Hg2GeTe4 in I-4 was studied in MACE-MPA-0 (machine-learned potential), where its isotropic shear modulus μ (Hill approximation) equals 11.65 GPa, its VRH-averaged elastic modulus E equals 29.15 GPa, its elastic constant C11 equals 29.84 GPa, its elastic constant C12 equals 15.85 GPa, its elastic constant C13 equals 14.16 GPa and its elastic constant C33 equals 28.18 GPa.

Within MACE-MPA-0 (machine-learned potential), Sr2AlGaSn2H2 in P3m1 is found to have an incompressibility of 42 GPa.

NbAs (niobium arsenide) in I4_1md was studied in HSEsol, where its mean atomic volume equals 16.9 Å³ per atom. Experimentally, it has a volume of 17.39 Å³/atom (diffraction).

PdAu4Ag3 in I4/mmm (+2.4% biaxial strain in the (001) plane) was studied in PBEsol, where its electronic density of states near the Fermi level (within about 0.2 eV) equals 0.295 states/eV per atom, its strain energy equals 4.900 meV atom⁻¹ and its mean biaxial stress (tension positive) equals 1.774 GPa.

Within rVV10, Ge2H2Cl4 in P2_1/c is found to have a mean atomic volume of 22.7 Å³ per atom.

Hg3ZnSe3Te in Pm was studied in r2SCAN, where its Hg-site bond length averaged over the 4 nearest neighbours equals 2.707 Å.

Within r2SCAN, YCo in Cmcm is found to have a lattice parameter a of 4.103 Å, a cell parameter along the b axis of 10.14 Å, a c of 3.854 Å, a crystallographic density Dx of 6.125 g/cm3, a mean nearest-neighbour distance of 2.535 Å and a minimum distance from Y to its nearest neighbors of 2.866 Å. In experiments on YCo (Cmcm), a = 4.106, b = 10.358, c = 3.906 Å (single-crystal and powder diffraction, on the paper's own axes).

Within PBEsol, YFeC2 in P4/nmm is found to have an elastic constant C44 of 68.10 GPa, a Hill-averaged Poisson ratio of 0.297, an aggregate compressional wave velocity VP of 7.126 km s⁻¹, a transverse elastic wave velocity in the polycrystal of 3.830 km s⁻¹ and a Debye temperature ΘD from the average sound velocity of 570.2 K.

PdSe2 in Pa-3 (at 4 GPa) was studied in TPSS, where its electronic density of states near the Fermi level (within about 0.4 eV) equals 0.553 states/eV per atom.

RhPtAgAl in F-43m was studied in LDA, where its E_f equals -0.25 eV/atom.

CaBi2O6 in P-31m (+1% biaxial strain in the (10-10) plane, other dimensions held) was studied in TM, where its theoretical Eg (direct) equals 1.653 eV.

Within BLYP, SnGe3Pb6 in I-4m2 (-3% biaxial strain in the (001) plane) is found to have an electronic density of states near the Fermi level (within about 0.2 eV) of 0.172 states/eV per atom.

Within LDA, CaPS3 in R-3 (remark: doubtful: it includes the strain energy of another functional's geometry) is found to have an E_f of -1.21 eV/atom.

Within GLLB-SC, CuInBr4 in C2/m (+1.2% biaxial strain in the (100) plane) is found to have a theoretical bandgap of 2.15 eV.

Within MACE-MPA-0 (machine-learned potential), Ta2MoSiC4 in P3m1 is found to have an isotropic shear modulus μ (Hill approximation) of 50.95 GPa, a VRH-averaged elastic modulus E of 139.5 GPa, an elastic constant C11 of 255.0 GPa, an elastic constant C12 of 130.8 GPa, an elastic constant C13 of 142.9 GPa and an elastic constant C33 of 250.6 GPa.

Within PBEsol, TiTaCo in Fmmm (+3% biaxial strain in the (010) plane) is found to have a mean atomic volume of 15.0 Å³ per atom.

An atomically thin sheet of ScSbSe3 (+0.8% biaxial strain in its plane) was studied in r2SCAN, where its harmonic mean of the directional hole effective masses equals 0.419 m0, its strain energy equals 1.015 meV atom⁻¹ and its mean normal membrane stress (tension positive) equals 0.821 N/m.

MgMn4Se2Te3 in I-4m2 (spins ferromagnetic) was studied in B1WC, where its theoretical bandgap equals 1.61 eV.

MnB2 in P6/mmm (+1.2% uniaxial strain along [0001]) was studied in PBEsol, where its average transverse strain equals -0.226 %.

Within SevenNet-l3i5 (machine-learned potential), Nb5W4Mo in P4/mmm is found to have an isotropic shear modulus μ (Hill approximation) of 52.14 GPa, a VRH-averaged elastic modulus E of 146.0 GPa, an elastic constant C11 of 313.6 GPa, an elastic constant C12 of 209.7 GPa, an elastic constant C13 of 209.7 GPa and an elastic constant C33 of 313.1 GPa.

Within vdW-DF2, KNp2Te6 in Immm (+1% biaxial strain in the (001) plane) is found to have an electronic density of states near the Fermi level (within about 0.2 eV) of 0.727 states/eV per atom and a spin polarization ratio near the Fermi energy of 77.36 %.

Xe (xenon) in Fmmm was studied in SCAN+rVV10, where its total energy relative to the hexagonal close-packed (A3) phase equals 26.98 meV atom⁻¹.

BaMnOsO6 in P312 (spins up-up-down) was studied in B1WC, where its highest spin magnetic moment among all atomic sites equals 2.857 μ_B.

ZnCuSn2O6 in R3 was studied in LDA, where its electronic density of states near the Fermi level (within about 0.2 eV) equals 0.409 states/eV per atom, its spin polarization ratio near the Fermi energy equals -99.02 % and its highest spin magnetic moment among all atomic sites equals 0.590 μ_B.

ScBiS3 in P-1 (P-1 order with 58% unlike pairs) was studied in WC (remark: doubtful: it includes the strain energy of another functional's geometry), where its relative energy vs. P21/m ordering equals 14.91 meV atom⁻¹.

PbZn4Te5 in I-4m2 was studied in PBE0, where its theoretical Eg (direct) equals 2.496 eV.

SrCaF4 in P4/mmm (-2% biaxial strain in the (001) plane) was studied in r2SCAN, where its mean atomic volume equals 14.4 Å³ per atom.

Within r²SCAN-L, La3FeIn in Pm-3m (remark: doubtful: it includes the strain energy of another functional's geometry) is found to have an E_f of -0.19 eV/atom.

Within PBEsol, EuZnSbF in P4/nmm is found to have a lattice parameter a of 4.235 Å, a c of 9.038 Å, a crystallographic density Dx of 7.335 g/cm3 and a mean nearest-neighbour distance of 2.607 Å. When it is measured, a = 4.285, c = 9.424 Å (powder).

Ge3Si in Pmma was studied in HSE06, where its theoretical bandgap equals 0.97 eV.

Within PET-OMat-S (machine-learned potential), Ni5LiP in P4/mmm (+1.5% uniaxial strain along [110]) is found to have a mean atomic volume of 11.4 Å³ per atom.

Within PBEsol, Hf2GaAl3 in R-3m is found to have a frequency of the lowest Γ-point optical mode (negative values denote imaginary frequencies) of 103.6 cm^-1.